Calculated properties

trigonal RbAg3S2 (rubidium silver sulfide) (P-3m1, No. 164); r2SCAN+rVV10; mean atomic volume: 26.9 A^3/atom [experimental value: RbAg3S2 (C2/m): volume = 23.08 Å³/atom (diffraction)]
rhombohedral V3B2C2 (R-3m, No. 166); DFT-PBE; mean atomic volume: 8.5 A^3/atom
Sc2H (Pmc21); DFT-PBE; mean atomic volume: 17.1 A^3/atom
triclinic AgP4I (P-1, No. 2); DFT-r2SCAN; mean atomic volume: 24.5 A^3/atom
triclinic CaCdP8 (calcium cadmium phosphide) (P1, No. 1); DFT-r2SCAN; mean atomic volume: 22.0 A^3/atom
AgMgF3 (R-3); DFT-HSE06; mean atomic volume: 13.7 A^3/atom
CsMnF4 (P4/mbm); DFT-PBE; mean atomic volume: 18.0 A^3/atom [experimental value: CsMnF4 (P4/nmm): volume = 16.66 Å³/atom (diffraction)]
orthorhombic Cs3FeWO5 (cesium iron tungsten oxide) (Cmc2_1, No. 36); r2SCAN+U; mean atomic volume: 26.4 A^3/atom
Nb5Ir13Pd2 (P4/mmm); DFT-r2SCAN; mean atomic volume: 14.9 A^3/atom
orthorhombic SrZnO2 (strontium zinc oxide) (Pnma, No. 62); r2SCAN+rVV10; mean atomic volume: 13.6 A^3/atom [experimental value: volume = 13.90 Å³/atom (diffraction)]
monoclinic Mn2RhO6 (manganese rhodium oxide) (C2/m, No. 12); r2SCAN+U; mean atomic volume: 10.1 A^3/atom
orthorhombic CsCuCrF6 (cesium copper chromium fluoride) (Imma, No. 74); r2SCAN+rVV10; mean atomic volume: 15.0 A^3/atom
Sr2Fe2O5 (Cmmm); r2SCAN+U; mean atomic volume: 13.0 A^3/atom [experimental value: Sr2Fe2O5 (Ima2): volume = 13.57 Å³/atom (diffraction)]
monoclinic FeTiF8 (iron titanium fluoride) (C2/m, No. 12); r2SCAN+U; mean atomic volume: 12.9 A^3/atom
MnV2O7 (P21/m); r2SCAN+U; mean atomic volume: 11.4 A^3/atom
tetragonal potassium bifluoride; DFT-PBE; mean atomic volume: 14.3 A^3/atom [experimental value: volume = 13.68 Å³/atom (diffraction)]
orthorhombic SrCo3O6 (strontium cobalt oxide) (C222_1, No. 20); r2SCAN+U; mean atomic volume: 11.9 A^3/atom
monoclinic Ac2ZrTiO6 (actinium zirconium titanium oxide) (P2_1/c, No. 14); DFT-r2SCAN; mean atomic volume: 14.1 A^3/atom
tetragonal LaNa2SiO4F (I4/mcm, No. 140); DFT-PBEsol; mean atomic volume: 11.9 A^3/atom
hexagonal LiMnSe2 (lithium manganese selenide) (P-6m2, No. 187); DFT-PBE; mean atomic volume: 21.7 A^3/atom
orthorhombic CsLi2Mn3Sn3 intermetallic (Cmmm, No. 65); DFT-r2SCAN; mean atomic volume: 37.3 A^3/atom
Mn8Al9Si7 (P4mm); DFT-r2SCAN; mean atomic volume: 12.2 A^3/atom
trigonal ThRhP (thorium rhodium phosphide) (P-3m1, No. 164); DFT-r2SCAN; mean atomic volume: 19.7 A^3/atom
orthorhombic Na2MnBr4 (sodium manganese bromide) (Cmmm, No. 65); r2SCAN+U; mean atomic volume: 28.8 A^3/atom